Simulation summary

PET-OMAD-S (machine-learned potential) gives the cadmium lead arsenide CdPbAs$_{2}$ (Aem2) a softest optical mode frequency at q = 0 (negative if unstable) of 24.80 cm-1.
PBE+D3(BJ) predicts that sphalerite (zinc sulfide) has an average volume per atom of 19.4 Å³ per atom. As measured, it has a volume of 20.51 Å³/atom (diffraction).